First-principles data

Calculations on In2HfCl6 [P-3m1] with r2SCAN+rVV10 yield a calculated minimum direct band gap of 3.54 eV.
Calculations on AlInBi$_2$Se$_6$ [Cm] with optB86b-vdW yield a calculated minimum direct band gap of 1.03 eV.
Calculations on copper tungsten sulfide [P$\bar{4}$2m] with hybrid DFT (HSE06) yield a calculated minimum direct band gap of 2.67 eV.
With hybrid DFT (HSE06), we obtain for bismuth phosphate [P2$_1$/m] a calculated minimum direct band gap of 5.55 eV.
With hybrid DFT (HSE06), we obtain for yttrium oxycarbonate [Cmcm] a calculated minimum direct band gap of 6.01 eV, a crystal density of 4.63 g/cc and an E$_{hull}$ (compound itself excluded from the hull) of 30 meV per atom.
With hybrid DFT (HSE06), we obtain for LiC$_2$H [P2$_1$/m] a calculated minimum direct band gap of 5.24 eV.
With hybrid DFT (HSE06), we obtain for ZrCuCsCl$_6$ [R3m] a calculated minimum direct band gap of 3.26 eV.
With hybrid DFT (HSE06), we obtain for Hg4SiSe6 [Cc] a calculated minimum direct band gap of 0.74 eV.
Calculations on enargite-type copper selenophosphate with hybrid DFT (HSE06) yield a calculated minimum direct band gap of 1.26 eV and a crystal density of 5.36 g/cc. In the lab, it shows an optical gap of 1.4 eV (at room temperature, by diffuse reflectance, on a powder).
Calculations on RbCdSb [Pnma] with HSE06+D3 yield a calculated minimum direct band gap of 0.84 eV and a crystal density of 5.97 g/cc.
With hybrid DFT (HSE06), we obtain for YBiO2Cl2 [P21/m] a calculated minimum direct band gap of 5.09 eV.
Calculations on ilmenite-type lithium niobate [R$\bar{3}$] with DFT (r2SCAN) yield a calculated minimum direct band gap of 4.42 eV. Measurements on LiNbO3 (R3c) find a smallest direct gap of 4.3 eV (single crystal, 298 K, direct transition).